Q: What does PET-OMat-S (machine-learned potential) give for LaPdZnGa2 (I-4m2)?
A: The elastic stiffness constant C44 is 19.48 GPa, the νH is 0.371, the longitudinal acoustic velocity (polycrystalline average) is 3.860 km/s, the aggregate shear-wave velocity VS is 1.748 km/s and the θD from the mean sound velocity is 215.9 K.

Q: What does vdW-DF2 give for intermetallic Sr₂AuAl (R3m) (on the lattice of Sr2PdAl)?
A: The calculated electronic band gap is 0.00 eV.

Q: What does r2SCAN+SOC give for BaAgSbSe₃ (P2₁/m)?
A: The calculated electronic band gap is 0.77 eV.

Task: estimate the PBEsol result for Sr₂Ca₂Cd₂P₂BiSb (Cm).
Answer: harmonic mean of the directional hole effective masses 0.255 m_0, polycrystalline shear modulus in the Voigt-Reuss-Hill approximation 24.94 GPa, Hill-averaged Young's modulus 62.31 GPa, νH 0.249 and longitudinal acoustic velocity (polycrystalline average) 3.782 km/s

Q: What does HSE06 give for BaTaP2 (R-3m) (remark: without LO-TO splitting)?
A: The ω_max(Γ) is 363 cm⁻¹.

Task: estimate the HSE06 result for the cesium silver gold chloride Cs₃Ag₂AuCl₆ (C2/m).
Answer: calculated electronic band gap 4.82 eV

In the lab, AlPO4 (P3121) shows a volume of 12.89 Å³/atom (diffraction).
Q: What does PET-MAD-S 1.6 (machine-learned potential) give for low-cristobalite AlPO4 (C2221)?
A: The atomic volume is 14.7 A^3/atom.

Experiment gives MgZnO2 (alloy, P63mc) a band gap of 4.5 eV (film).
Q: What does r2SCANh give for MgZnO2 (P4/mmm)?
A: The calculated Eg (direct) is 4.559 eV.

Task: estimate the r2SCAN result for GaAg3 (P-6m2) (on the lattice of AuAg3).
Answer: ρph(300 K) in the ab plane 7.844 μΩ-cm, c-axis electron-phonon resistivity at room temperature 6.510 μΩ-cm, dimensionless electron–phonon coupling λel-ph 0.429 and electronic mean free path ℓ at room temperature 16.50 nm

Q: What does HISS+SOC give for MgHg₃S₂Te₂ (Pm)?
A: The calculated Eg (direct) is 0.615 eV and the harmonic mean of the directional hole effective masses is 0.180 m_0.

Task: estimate the OFR2 result for Zn2AlBiO6 (R3).
Answer: harmonic mean of the directional hole effective masses 2.193 m_0

Q: What does r2SCAN+rVV10 give for wolframite-type MgMoO₄ (-1.2% biaxial strain in the (001) plane)?
A: The E_strained − E_unstrained is 2.607 meV per atom and the average in-plane normal stress (+ tensile, − compressive) is -3.271 GPa.

Task: estimate the HISS result for intermetallic Mg₃Ti₄Al (P4/mmm).
Answer: calculated electronic band gap 0.00 eV

Task: estimate the PBEsol result for intermetallic TiCuZnAl (Pmmm).
Answer: ΔEf -0.26 eV atom⁻¹

Task: estimate the r2SCAN+SOC result for intermetallic Nb₆Pt₃CuNi₂ (C2/m) (at 5 GPa).
Answer: atomic volume 14.9 A^3/atom

Task: estimate the PBEsol result for WPtRh (I4mm).
Answer: atomic volume 14.7 A^3/atom

Q: What does PET-MAD-S 1.6 (machine-learned potential) give for SrCa2PbTe2Se2 (P2/m)?
A: The ΔEf is -1.71 eV atom⁻¹.

Q: What does HSEsol give for intermetallic MgNb₂Ni₃ (P4/mmm) (-0.8% biaxial strain in the (001) plane)?
A: The calculated electronic band gap is 0.00 eV.

Task: estimate the r2SCAN+D3(BJ)-ATM result for the zinc indium gallium oxide Zn₂InGa₃O₈ (R3̄m).
Answer: atomic volume 10.8 A^3/atom

Q: What does HSE06+D3(BJ) give for the silver gold sulfide AgAuS₂ (C2/m)?
A: The ΔEf is -0.11 eV atom⁻¹.

Task: estimate the HSE06 result for BaMg2AsBi (P3m1).
Answer: calculated Eg (direct) 1.116 eV

Q: What does PBEsol give for the yttrium aluminum nitride Y₃AlN (Pm3̄m) (+1.6% biaxial strain in the (111) plane)?
A: The ρλ along the c-axis is 22.94 10⁻¹⁶ Ω m², the E_strained − E_unstrained is 6.750 meV per atom and the average in-plane normal stress (+ tensile, − compressive) is 3.120 GPa.

Q: What does HSE06 give for intermetallic OsGaAl (I4mm)?
A: The calculated electronic band gap is 0.78 eV.

Task: estimate the PET-OMAD-S (machine-learned potential) result for AlB₄N₅ (I4̄) (at 6 GPa).
Answer: κl,avg (300 K) 178.8 W/mK, lattice thermal conductivity perpendicular to the c axis at room temperature 180.3 W/mK, lattice thermal conductivity κL along c at room temperature 175.8 W/mK and κl,avg (300 K, no isotope scattering) 191.3 W/mK